Calculated properties

[DFT (r2SCAN)] W2Mo2Mn3 in P6/mmm: net moment = 0.00 μB/atom
[r2SCAN+U] Mg2VO3 in Ibam, (100) surface: surface energy = 1.25 J/m2
[DFT (r2SCAN)] AlPO4-34 in R-3: volume = 22.9 Å³/atom; vs lab value: AlPO4 (P3121): volume 12.86 Å³/atom (diffraction)
[DFT (r2SCAN)] Ti2Zn3Si in P-1 (remark: the magnetic order is undecided): largest atomic moment = 1.09 μB, magnetisation = 0.17 T, size of the spin polarisation at Fermi level = 8 %, lead of parallel spins over the best other order = 0.0 meV per magnetic atom